Computed values

When L12 LaSn3 [Pm-3m] is calculated with SG4 (remark: doubtful), the electronic DOS in a window of about ±0.2 eV centered on the Fermi energy is 0.574 states/eV per atom. When Mg3ZnTe4 [R-3m, #166] is calculated with GGA-PBEsol, the electronic DOS in a window of about ±0.2 eV centered on the Fermi energy is 0.205 states/eV per atom. When Ir4Cu3 [R3] is calculated with r²SCAN, the electronic DOS in a window of about ±0.2 eV centered on the Fermi energy is 0.926 states/eV per atom. We ran GGA-PBEsol on AuAg [Pmmn, #59] and found that its electronic DOS in a window of about ±0.2 eV centered on the Fermi energy is 0.255 states/eV per atom, its ⟨vF⟩ is 11.31 10⁵ m/s, its orientationally averaged unscreened plasma frequency is 8.317 eV and its orientationally averaged ρλ figure of merit is 8.892 10⁻¹⁶ Ω m². Experimentally, Au0.5Ag0.5 (alloy, Fm-3m) has a plasma energy of 9.02 eV (film, Drude term of a Drude plus two-critical-point model).